PET-OMAD-S (machine-learned potential) predicts that B1 InN has an incompressibility of 172 GPa. Experiment gives it a bulk modulus of 170 GPa (rocksalt).
PET-MAD-S 1.6+D3(BJ) (machine-learned potential) gives Sn2SSe3 [P-3m1] (P-3m1 order with 25% unlike pairs) an E − E(P3m1 ordering) of 0.529 meV/atom.
LDA (VWN) gives PdZnAl6 intermetallic [Pmmm] an average DOS within approximately ±0.2 eV of the Fermi level of 0.347 states/eV per atom.
r²SCAN gives HfZr3O8 [P-4m2] a formation energy of -3.8 eV/atom.
PBE0@PBE predicts that As2Ga3N [Cc] has a calculated bandgap energy of 1.5 eV.
LAK predicts that Bi2O2Te [I4/mmm] has a formation energy of -1.0 eV/atom.
rVV10 gives WMoSe2Te2 [P3m1] (+2.25% biaxial strain in the (0001) plane) a calculated lowest direct bandgap of 0.311 eV.
PBE+D3(BJ) gives AuSbAsCl [P3m1] an a of 3.746 Å, a c of 22.48 Å, a ρ_calc of 7.824 g/cm³, an average distance from each atom to its closest neighbor of 2.752 Å, a shortest bond length from As to its first coordination sphere of 2.617 Å and a longest As bond length in the first coordination shell of 2.846 Å.
revPBE gives GaGeN2 [P63/mmc] an average DOS within approximately ±0.2 eV of the Fermi level of 0.355 states/eV per atom.
r²SCAN+SOC gives NbWAl6 intermetallic [P4/mmm] (at a pressure of 16 GPa) an average volume per atom of 14 Å³/atom.
GGA-PBEsol gives W4VN5 [I4/m] (at 1.5 GPa) a relative volume change of -0.432 %.
GW (G0W0@PBE) predicts that rock-salt CaO [Fm-3m] (at 9 GPa) has a calculated lowest direct bandgap of 6.349 eV. Experimentally, CaO (Fm-3m) at ambient pressure has a smallest direct gap of 7.08 eV (assigned to Γ though others put the least direct gap at X, at an unstated temperature).